Within HSE06@PBE, WMoO6 in Pmc21 (+1.5% biaxial strain in the (001) plane) is found to have a computed minimum direct band gap of 4.160 eV.
Within DFT (PBE), tetragonal Cu₂MnGaSe₄ in I4̄ (+1.6% (001) biaxial strain) is found to have a density of states within about 0.2 eV of the Fermi energy of 0.355 states/eV per atom, a spin polarization ratio near the Fermi energy of 98.88 %, a max. atomic spin moment ms of 3.946 Bohr magnetons, a strain energy Es of 1.979 meV/atom and a half-trace of the in-plane stress tensor (compression negative) of 0.869 GPa.
Within DFT (PBEsol), cubic SiGe₃C₄ in P4̄3m (+3% (111) biaxial strain) is found to have a cell volume per atom of 12 A^3/atom.
A sheet of HfZrTiSe6 (-0.75% biaxial strain in its plane) was studied in WC, where its computed electronic band gap equals 0.0 eV.
rhombohedral YHg in R3̄m was studied in PET-OMat-S (machine-learned potential), where its elastic Debye temperature θD equals 177.9 K.
cubic AuIn₅S₈ in F4̄3m was studied in DFT (PBE), where its cell volume per atom equals 24 A^3/atom.
Within r2SCAN meta-GGA, AuCu3-type LaPb₃ (-2% (001) biaxial strain) is found to have a cell volume per atom of 30 A^3/atom. Experiment gives unstrained LaPb3 (Pm-3m) a volume of 30.16 Å³/atom (diffraction).
Ag in Fm-3m was studied in DFT (PBE), where its cell volume per atom equals 18 A^3/atom. Experiment gives it a volume of 16.87 Å³/atom (diffraction).
Within RPBE+SOC, LaYO3 in P-3m1 (+3.6% biaxial strain in the (0001) plane) is found to have a strain energy Es of 24.52 meV/atom and a half-trace of the in-plane stress tensor (compression negative) of 6.609 GPa.
Within SevenNet-0 (machine-learned potential), tetragonal Mg₃Na₂P₂S in P4/mmm is found to have a cell volume per atom of 19 A^3/atom.
4H-Ge (+2.25% (101̄0) biaxial strain) was studied in DFT (PBEsol), where its cell volume per atom equals 24 A^3/atom. Experimentally, unstrained Ge (Fd-3m) has a volume of 22.64 Å³/atom (298 K, diffraction).
Within r2SCAN meta-GGA, rhombohedral CdZnS₂ in R3m (uniaxially strained by -1.6% along [0001]) is found to have a computed minimum direct band gap of 1.875 eV.